compound & symmetry & case & method & remark & result & lab value \\
\hline
WVN & P3m1 & - & MACE-MPA-0 (machine-learned potential) & - & volume 11.4 Å³/atom & - \\
rhombohedral Hf$_{2}$PtV$_{3}$ & R$\bar{3}$m, no. 166 & +1.5% uniaxial strain parallel to [0001] & hybrid DFT (HSE06) & - & lowest optical phonon at the zone centre (negative if imaginary) 105.1 cm⁻¹ & - \\
orthorhombic Hf$_{2}$NbRh$_{6}$Zn$_{3}$ & Immm, no. 71 & - & DFT (r2SCAN) & without LO-TO splitting & highest zone-center phonon 223 cm-1 & - \\
TiSiC2 & R3m & +2% biaxial strain in the (0001) plane & hybrid DFT (HSE06) & - & calculated band gap 1.86 eV & - \\
cubic PSc$_{4}$Se$_{3}$ & Pm$\bar{3}$m, no. 221 & -1% (111) biaxial strain & WC & - & calculated band gap 0.00 eV & - \\
trigonal ordered Cd$_{0.5}$Zn$_{0.5}$Se$_{0.5}$Te$_{0.5}$ & P3m1, no. 156 & -4.5% (0001) biaxial strain & DFT (r2SCAN) & - & energy relative to the unstrained cell 34.55 meV/atom; mean in-plane stress, positive in tension -4.530 GPa & - \\
zinc-blende CdO & - & at a pressure of 3 GPa & PET-OMat-S (machine-learned potential) & - & volume 16.6 Å³/atom & CdO (Fm-3m) at ambient pressure: volume = 12.95 Å³/atom (diffraction) \\
trigonal AlAs$_{6}$Ga$_{5}$ & P31m, no. 157 & - & AM05 & doubtful: it includes the strain energy of another functional's geometry & formation energy -0.35 eV/atom & - \\
monoclinic SSnTe & C2/m, no. 12 & under biaxial strain of +1.6% in the (100) plane, other dimensions fixed & r2SCAN+rVV10 & - & lowest optical phonon at the zone centre (negative if imaginary) 59.84 cm⁻¹ & - \\
MgHg3SSe2Te & Cm & +2.4% biaxial strain in the (100) plane & rMGGAC & - & calculated smallest direct gap 0.975 eV & - \\
monoclinic Cu2SiS3 & Cc & +3% biaxial strain in the (001) plane, other dimensions held & DFT (PBEsol) & - & calculated band gap 0.93 eV & unstrained Cu2SiS3 (Cc): band gap = 2.56 eV (powder) \\
cubic GaNiTa & F$\bar{4}$3m, no. 216 & -1% (001) biaxial strain & TPSS & - & energy relative to the unstrained cell 3.302 meV/atom; mean in-plane stress, positive in tension -3.271 GPa & - \\
orthorhombic CuO$_{8}$PtRu$_{2}$ & Immm, no. 71 & under biaxial strain of -1.5% in the (100) plane, other dimensions fixed & DFT (LDA) & - & calculated band gap 0.00 eV & - \\
orthorhombic AgCaGa$_{2}$Si & Imm2, no. 44 & - & PET-OMat-S (machine-learned potential) & - & volume 19.9 Å³/atom & - \\
YOBr & P4/nmm & - & PET-MAD-S 1.6 (machine-learned potential) & - & volume 20.6 Å³/atom & - \\
tetragonal BeCN$_{2}$ & I$\bar{4}$m2, no. 119 & under biaxial strain of +4.5% in the (001) plane, other dimensions fixed & DFT (r2SCAN) & - & mean distance to the nearest neighbour 1.373 Å; shortest distance from N to its first shell of neighbours 1.229 Å; longest distance from N to its first shell of neighbours 1.229 Å & - \\